Simulation summary

formula & symmetry & case & lab value & method & remark & result \\
\hline
half-Heusler HfCoSb & F-43m & - & a = 6.038 Å & DFT-PBEsol & - & cell parameter a 5.994 angstrom \\
epsilon-iron monosilicide & #198 & - & band gap = 0.06 eV (ε, B20) & r²SCAN-L & - & computed electronic band gap 0.24 eV \\
B2 AuTm & - & - & - & r²SCANh & - & ΔE_f -0.96 eV atom⁻¹ \\
bcc Fe & Im-3m & - & a = 2.866 Å (α) & DFT-r2SCAN & - & cell parameter a 2.861 angstrom \\
lead(II) oxide (PbO) & #129 & - & formation enthalpy = -219.1 kJ/mol (red tetragonal) & r²SCAN+rVV10, corrected for spin-orbit coupling & - & ΔE_f -1.16 eV atom⁻¹ \\
barium titanium germanate (Ba₂TiGe₂O₈) & #35 & - & - & r²SCAN0 & - & computed electronic band gap 6.79 eV \\
cubic double perovskite barium magnesium tungstate & - & based on the r2SCAN crystal structure & - & an optimally tuned hybrid with spin-orbit coupling & - & computed smallest direct gap 4.96 eV \\
delta-AsNaSe₂ & - & - & volume = 26.13 Å³/atom (diffraction) & PBE0 & - & cell volume per atom 27.5 Å3/atom \\
RbFeMo2O8 & P-3m1 & - & - & revPBE+D3 & D3 may have made this false; in its own antiferromagnetic order & net spin moment 0.00 Bohr magnetons per atom \\
lead germanate (Pb₅Ge₃O₁₁) & #143 & - & band gap = 3.2 eV (single crystal, approximate) & RPBE & - & computed smallest direct gap 2.68 eV \\
huntite-type gadolinium iron borate & - & - & - & LAK, Reuss's bound, as under hydrostatic pressure & - & bulk modulus K 164 GPa \\
Cu6Sn5 & C2/c & - & bulk modulus = 84.4 GPa (ultrasonic pulse-echo) & PBE0 & - & bulk modulus K 88 GPa \\
CuFeS2 & I-42d & - & - & HSE06+D3 & D3 may have made this false; the highest polar mode's & long-wavelength transverse optical (TO) phonon frequency 380 cm-1 \\
3C-SiC & F-43m & - & formation enthalpy = -66.9 kJ/mol (cubic, 298 K) & BLYP & - & ΔE_f -0.13 eV atom⁻¹ \\
pyrite-type manganese disulfide & - & - & - & DFT-PBE & in its own antiferromagnetic order & net spin moment 0.00 Bohr magnetons per atom \\
L12 FeNi₃ & #221 & - & a = 3.552 Å (Cu3Au (L1_2) type, ordered state) & DFT-r2SCAN & - & cell parameter a 3.512 angstrom \\